Compound, Space group, System, measured, Method, Remark, Result
GaBBi2, "P-4m2, #115", at 4 GPa, -, DFT-PBE, -, density of states within about 0.2 eV of the Fermi level 0.116 states/eV per atom
RuCo2NiSi8, "Pmmm, #47", -0.75% biaxial strain in the (001) plane, -, PET-OMat-S (machine-learned potential), -, volume 13.5 Å³/atom
tetragonal Mo2N, -, -3% biaxial strain in the (001) plane, unstrained Mo2N (I41/amd): volume 11.76 Å³/atom (diffraction), PET-OMAD-S (machine-learned potential), -, volume 11.4 Å³/atom
NiAuGe2, Pmn21, -, -, PET-OMat-S (machine-learned potential), without LO-TO splitting, highest zone-center phonon 246 cm-1
BC2N, "P222_1, #17", -2.4% biaxial strain in the (010) plane, -, DFT-PBEsol, -, volume 5.6 Å³/atom
Li2PdIn, "F-43m, #216", -, -, optB88-vdW, -, volume 16.3 Å³/atom
MoSeS, P-6m2, +0.75% biaxial strain in the (0001) plane, -, PBE+D3(BJ), -, lattice constant a 3.235 Å; lattice constant c 24.75 Å; density 6.127 g/cm³; mean distance to the nearest neighbour 2.459 Å; shortest distance from Se to its first shell of neighbours 2.520 Å; longest distance from Se to its first shell of neighbours 2.527 Å
monoclinic Ga2O3, -, "+2% uniaxial strain along [010], other dimensions held", "unstrained Ga2O3 (β, C2/m): smallest direct gap 4.9 eV (ARPES)", HSE06@PBE, -, theoretical smallest direct gap 3.450 eV
SnPb4Si, "P3m1, #156", at 4.5 GPa, -, DFT-PBE, -, density of states within about 0.4 eV of the Fermi level 0.265 states/eV per atom
CdIn2Se4, "I-42m, #121", -1.2% biaxial strain in the (001) plane, -, DFT-PBEsol, -, strain normal to the (001) plane 1.351 %
KScSn2O6, "P4/mmm, #123", -, -, DFT-PBEsol, -, theoretical smallest direct gap 2.250 eV
HgZnBiCl, "P3m1, #156", -, -, DFT-PBE, -, density 6.223 g/cm³; mean distance to the nearest neighbour 2.629 Å; lattice constant a 4.676 Å; lattice constant c 7.193 Å; mean distance from the Cl site to its 4 nearest neighbours 2.930 Å
InBiS2, "P3m1, #156", -, -, HSEsol, -, theoretical band gap 1.42 eV
GeSe, -, "sheet, -1% biaxial strain in its plane", -, DFT-PBE, doubtful, electron affinity 3.32 eV
La5MnPb3, "P6_3/mcm, #193", -, -, DFT-PBE, -, lattice constant a 9.802 Å; lattice constant c 7.017 Å
B2 CsI, -, -, "transverse speed of sound 1.276 km/s (CsCl type, 286 K, Hill average of single-crystal elastic constants, ultrasonic pulse), Debye temperature 124 K (single crystal)", MS2, doubtful: the smearing may have much effect on the result, transverse speed of sound in a polycrystal 1.026 km/s; elastic Debye temperature 93.45 K
Ga4AlP5, "R3m, #160", +6.75% shear strain between [11-20] and [1-100], -, vdW-DF-C09, -, theoretical band gap 0.99 eV
Zr2Nb3C2N3, R3m, at 6 GPa, -, DFT-PBEsol, -, density of states within about 0.2 eV of the Fermi level 0.325 states/eV per atom
YAlO3, "R32, #155", -, YAlO3 (P63/mmc): volume 12.34 Å³/atom (diffraction), DFT (r2SCAN), -, volume 11.4 Å³/atom
CuMnS2, R-3m, -, -, DFT-PBE, not the ground state, volume 15.5 Å³/atom
Hf4SO7, "P1, #1", +2% uniaxial strain along [010], -, SevenNet-l3i5 (machine-learned potential), -, "energy relative to the unstrained cell 2.440 meV/atom; uniaxial stress, positive in tension 3.206 GPa"
O3-NaRhO2, "R-3m, #166", +0.75% biaxial strain in the (0001) plane, "unstrained NaRhO2 (R-3m): band gap 1.8 eV (298 K, UV-vis diffuse reflectance)", hybrid DFT (HSE06), -, theoretical band gap 3.18 eV
In3As2Sb, "I-4m2, #119", -, -, DFT (r2SCAN), -, density 5.556 g/cm³; mean distance to the nearest neighbour 2.691 Å; lattice constant a 4.433 Å; lattice constant c 18.74 Å; mean distance from the In site to its 4 nearest neighbours 2.713 Å
TiSiO4, "P2, #3", +0.8% uniaxial strain along [010], -, DFT-PBEsol, -, longest distance from O to its first shell of neighbours 1.814 Å; mean transverse strain -0.075 %